DFT results

[PBE] D022 VAl3 [I4/mmm]: lowest zone-center optical phonon frequency (negative if imaginary) = 214.6 cm⁻¹
[PBE] hexagonal CuScO2 [P6_3mc], P = 2.5 GPa: cell volume per atom = 12.0 Å³/atom [experiment: CuScO2 (P63/mmc) at ambient pressure: volume = 12.78 Å³/atom (200 K, diffraction)]
[PBE] orthorhombic MgCuPCl [Pmm2], P = 6 GPa: cell volume per atom = 19.6 Å³/atom
[PBE] cubic ZrCoBi [F-43m], +3% equibiaxial strain in (110): calculated bandgap energy = 0.80 eV
[HSE06@PBE] K2NaCl3 [P-3m1], +0.75% biaxial strain in the (0001) plane: calculated minimum direct energy gap = 6.395 eV
[PBE] La2NiS4 [I4/mmm], -2% uniaxial strain along [001]: average lateral strain = 0.491 %
[PBE] Sc9W4Co [P63/mmc]: unit-cell edge length a = 8.850 Å, c-axis length = 8.439 Å
[PET-OMat-S (machine-learned potential)] AuSbO2 [R-3m] (remark: without LO-TO splitting): highest-frequency Γ mode without LO–TO splitting = 557 cm⁻¹
[r2SCAN] monoclinic MoSeTe [Pm], +1.6% equibiaxial strain in (001): calculated bandgap energy = 0.53 eV
[PBE] LaHg2 [P6/mmm] (remark: without LO-TO splitting): highest-frequency Γ mode without LO–TO splitting = 109 cm⁻¹
[PBEsol] ordered FeSe0.5Te0.5, two-dimensional crystal: ⟨d_NN⟩ = 2.400 Å, geometric thickness (center to center of the outermost atoms) = 3.696 Å, unit-cell edge length a = 3.504 Å, b-axis length = 7.010 Å, mean distance between the selenium site and the 4 closest atoms = 2.362 Å
[AM05] trigonal NiZnGa2 [P-3m1], P = 4 GPa: D(E_F) = 0.471 states/eV per atom, mean Fermi velocity ⟨v_F⟩ = 8.377 10⁵ m/s